Calculated properties

CuCsGe₂ (P4₂/mmc) by hybrid DFT (HSE06) -> calculated E_gap 1.27 eV
brownmillerite barium indate, uniaxial [100] strain of -1.2% by DFT (r2SCAN) -> calculated E_gap 1.45 eV [measured: Ba2In2O5 (Ima2): optical gap = 2.94 eV (at an unstated temperature, by diffuse reflectance spectroscopy, on a polycrystal)]
AlGaYN₃ (P6₃mc) by hybrid DFT (HSE06) -> calculated E_gap 3.16 eV
YTeH (P6₃/mmc) by hybrid DFT (HSE06) -> calculated E_gap 2.37 eV
CdSiP2 (I-42d), at 2 GPa by DFT (PBEsol) -> calculated E_gap 1.19 eV [measured: CdSiP2 (I-42d) at ambient pressure: band gap = 2.2 eV]
SnGa₂ZnAs₄ (I4̄2m) by hybrid DFT (HSE06) -> calculated E_gap 0.98 eV
CaZrPbO5 (P-1), +2.4% uniaxial strain along [100] by DD-RSH-CAM+SOC -> calculated E_gap 4.03 eV
MoWSnS₆ (Cm), uniaxial [010] strain of +1% by DD-PBE0 -> calculated E_gap 0.69 eV
beta-mercuric sulfide (F4̄3m) by PBEsol0 -> calculated E_gap 0.50 eV [measured: HgS (F-43m): optical gap = 0.54 eV (film, absorption edge from transmission and reflection)]
Mg2AlNbO6 (Fm-3m) by hybrid DFT (HSE06) -> calculated E_gap 3.19 eV
BiSnO₂I (I4mm) by hybrid DFT (HSE06) -> calculated E_gap 2.24 eV
Al₄Co₃Ru (P4/mmm) by HISS -> calculated E_gap 0.00 eV
SrP (P6̄m2) by optB86b-vdW -> calculated E_gap 0.44 eV
NbAlCaSrO₆ (F4̄3m) by hybrid DFT (HSE06) -> calculated E_gap 4.61 eV
RuTaHf₂ (P4/mmm) by DFT (PBEsol) -> calculated E_gap 0.00 eV
Ca₃AsF₃ (P2₁/m) by RS-DDH -> calculated E_gap 2.12 eV
Mo₄NbW (P3̄m1) by SCAN+rVV10 -> calculated E_gap 0.00 eV
SrPbCu2O2Se2 (P3m1), on the lattice of SrPbCu2O2S2 by DFT (r2SCAN) -> calculated E_gap 0.00 eV
bcc lithium metal, uniaxial [001] strain of -2.4% by HISS -> calculated E_gap 0.00 eV [measured: unstrained Li (bcc, Im-3m): band gap = 0 eV (a metal, no gap)]
Sr2CaRuO6 (I4/m) by PBEsol+DMFT -> calculated E_gap 0.00 eV
HfZrTiSe6 (P312), at 1.5 GPa by HSE06+D3(BJ) -> calculated E_gap 0.15 eV
AlTl₂LiCl₆ (Fm3̄m) by HSE03 -> calculated E_gap 5.07 eV
Y₂H₂SOSe₂ (Pm) by DFT (LDA) -> calculated E_gap 1.40 eV
PtHf₂S₅Se (P3m1), uniaxial [11̄00] strain of -1% by DD-RSH-CAM -> calculated E_gap 1.13 eV